Simulation summary

monoclinic CrCa₅Se₆ [C2/m, no. 12]
functional: HSE06
highest spin moment of any atom: 3.742 μB

orthorhombic TiTaHf₂O₈ [C222, no. 21]
functional: LAK
highest spin moment of any atom: 0.850 μB

tetragonal KMnF₃ (potassium manganese trifluoride) [I4/mcm, no. 140], +3% uniaxial strain along [001]
functional: PBEsol
remark: not the ground state
highest spin moment of any atom: 4.564 μB
E_MAE (easy axis > 0): -0.003 meV/atom
magnetocrystalline anisotropy constant K (K > 0 for an easy axis): -0.036 MJ/m³
m_L (most magnetic element): 0.000 μB
total energy per atom referenced to zero strain: 3.089 meV/atom
σ_uniaxial (tensile > 0): 2.393 GPa
measured: KMnF3 (Pnma): ordered moment = 4.8 μB (for Mn, give or take 0.2, at 10 K, by neutron diffraction, on a powder)

cubic CoCl₂ (cobalt dichloride) [Fm-3m, no. 225]
functional: M08-SO
remark: not the ground state
highest spin moment of any atom: 2.746 μB
measured: CoCl2 (rhombohedral, R-3m): ordered moment = 3.1 μB (for Co, neutron diffraction)

tetragonal Zn₂GaFe₃ [P4/mmm, no. 123]
functional: r2SCAN
highest spin moment of any atom: 2.702 μB
m_L (most magnetic element): 0.075 μB

RbCrS2O8 [P-3]
functional: vdW-DF2
highest spin moment of any atom: 2.761 μB

rhombohedral PdErO₂ [R-3m, no. 166]
functional: HSE06
highest spin moment of any atom: 2.946 μB

Cd2Mn2SSe3 [P1]
functional: AK13
highest spin moment of any atom: 4.496 μB

NpSO₅, two-dimensional (2D) nanosheet, +3.6% biaxial strain in its plane
functional: N12
highest spin moment of any atom: 1.118 μB

PuCl3 [P63/mmc]
functional: r2SCAN
highest spin moment of any atom: 4.802 μB

Sr2FeMoS6 [Fm-3m]
functional: PBEsol
remark: doubtful
highest spin moment of any atom: 2.688 μB

trigonal MnSrNa₂P₂O₈ [P-3m1, no. 164], on the lattice of Na2BaMnP2O8
functional: PBEsol
highest spin moment of any atom: 4.494 μB

cubic Ba₂FeNbO₆ (BFN) [Fm-3m, no. 225]
functional: HSEsol
highest spin moment of any atom: 4.219 μB

Pb4Fe3O8I [P4/mmm], at 3 GPa
functional: HSE06
highest spin moment of any atom: 4.281 μB

Ba3Cr2O8 [R-3m], +2.25% biaxial strain in the (10-10) plane
functional: HSE06
highest spin moment of any atom: 0.771 μB

tetragonal IrBaK₂O₄ [I-4m2, no. 119], -1% biaxial strain in the (001) plane
functional: r2SCAN
highest spin moment of any atom: 1.667 μB
total energy per atom referenced to zero strain: 2.457 meV/atom
average in-plane stress (σ_xx + σ_yy)/2 (tensile > 0): -2.038 GPa

TaMnRhPt [Pmmm], spins up-up-down
functional: rMS-RPBEl
highest spin moment of any atom: 2.922 μB

cubic RuK₂I₆ [Fm-3m, no. 225]
functional: PBEsol
highest spin moment of any atom: 1.164 μB

trigonal CrCdKBr₆ [P312, no. 149], +0.5% biaxial strain in the (0001) plane
functional: r2SCAN
highest spin moment of any atom: 3.038 μB
total energy per atom referenced to zero strain: 0.200 meV/atom
average in-plane stress (σ_xx + σ_yy)/2 (tensile > 0): 0.207 GPa

cubic perovskite TlNiF3 [Pm-3m], +2% biaxial strain in the (110) plane
functional: r2SCAN+rVV10
highest spin moment of any atom: 1.745 μB

cubic AgCr₂Se₄ [Fd-3m, no. 227], spins parallel
functional: HSE06
highest spin moment of any atom: 3.133 μB

monoclinic CeK₃As₂S₈ [P2₁/c, no. 14], on the lattice of K3CeP2S8
functional: MVS
highest spin moment of any atom: 1.053 μB

Mn2CoAl [F-43m], -0.75% biaxial strain in the (110) plane
functional: HSE06
highest spin moment of any atom: 3.734 μB

tetragonal Al₄Fe₅Cr [P4/mmm, no. 123]
functional: PBEsol
highest spin moment of any atom: 0.702 μB

trigonal Hf₂NbCr₃N₆ [P3m1, no. 156]
functional: HSE06
highest spin moment of any atom: 2.693 μB

tetragonal RhRb₂CsO₄ [I-4m2, no. 119]
functional: LAK
highest spin moment of any atom: 0.890 μB

FeAg3F7 [Cmmm], +1.8% shear strain between [100] and [001]
functional: HSE06
highest spin moment of any atom: 4.353 μB

YFe2O6 [P-31m]
functional: HSEsol
highest spin moment of any atom: 2.112 μB

hexagonal ScCoY₃S₇ [P6₃, no. 173]
functional: PBEsol
highest spin moment of any atom: 0.802 μB

monoclinic Hf₂UO₆ [C2/m, no. 12]
functional: OFR2
highest spin moment of any atom: 1.955 μB

rhombohedral BFO, +1.8% shear strain between [1-100] and [11-20]
functional: r2SCAN+rVV10
highest spin moment of any atom: 3.879 μB
measured: unstrained BiFeO3 (perovskite, R3c): ordered moment = 3.7 μB (for Fe, neutron diffraction)

hexagonal MoClI₃ [P6₃mc, no. 186], on the lattice of HfClI3
functional: r2SCAN
highest spin moment of any atom: 1.622 μB